Calculated properties

We ran rev-vdW-DF2 on rock-salt germanium(II) sulfide (space group Fm$\bar{3}$m) and found that its volume is 19.8 Å³ per atom. As measured, GeS (Pnma) has a volume of 20.48 Å³/atom (diffraction).